| Compound | Space group | Case | Functional | Calculated E_g^dir [eV] | measured |
|---|---|---|---|---|---|
| Mo3Se2S4 | P1 | - | DFT-LDA | 0.948 | - |
| (001) anticotunnite disodium sulfide surface | - | slab thickness = 12.5 Å | DFT (PBEsol) | 1.905 | - |
| WMoSe4 | Pmma | sheet, 2 layers | HSE06@PBE | 1.791 | bulk WMoSe4 (alloy, P63/mmc): smallest direct gap 1.6 eV (80 K, reflectance) |
| ordered Hf0.2Zr0.8O2 | I4/m, #87 | - | PBE0@PBE | 6.422 | - |
| titanium orthosilicate (TiSiO4) | Cmmm, #65 | (010) slab, slab thickness = 15.7 Å | vdW-DF-cx | 0.865 | - |
| tetragonal silver(I) iodide | P4/nmm, #129 | free-standing 2D crystal, layer count 1 | PBE+D3 | 2.130 | bulk AgI (P63mc): band gap 2.8 eV |
| orthorhombic antimony(III) selenide | Pnma, #62 | - | HSE06@PBE | 1.292 | smallest direct gap 1.17 eV (orthorhombic, 298 K) |
| (110) chalcopyrite copper gallium disulfide surface | - | slab thickness = 11.3 Å | DFT (PBE) | 1.389 | bulk CuGaS2 (I-42d): band gap 2.5 eV (10 K, free-exciton photoluminescence) |
| (110) chalcopyrite AGS surface | - | slab thickness = 8.0 Å | DFT (r2SCAN) | 2.226 | bulk AgGaS2 (I-42d): band gap 2.73 eV |
| orthorhombic germanium monoselenide | - | free-standing 2D crystal, thickness of 4 layers | HSE06@PBE | 1.359 | GeSe (Pnma): smallest direct gap 1.52 eV (nanostructure, 4 layers, diffuse reflectance) |
| zinc blende boron antimonide | - | - | WC | 2.507 | - |
| cesium triiodide (CsI3) | Pnma, #62 | (001) slab, slab thickness = 10.5 Å | hybrid DFT (HSE06) | 2.824 | bulk CsI3 (Pnma): band gap 1.79 eV (single crystal) |
| (0001) corundum-type indium sesquioxide surface | R-3c, #167 | slab thickness = 7.3 Å | HSE06@PBE | 3.052 | bulk In2O3 (Ia-3): band gap 2.6 eV |
| Al4SiO8 | C2/m | (001) surface, 14.8 Å film | DFT (PBE) | 2.535 | bulk Al4SiO8 (mullite, Pbam): band gap 7.7 eV (single crystal, electron energy loss) |
| (10-10) hexagonal-diamond germanium surface | - | 13.9 Å slab, dangling bonds saturated with H | DFT (PBEsol) | 0.495 | - |
| (11-20) InAl2As3 surface | P3m1, #156 | slab thickness = 8.2 Å | HSE06@PBE | 2.114 | - |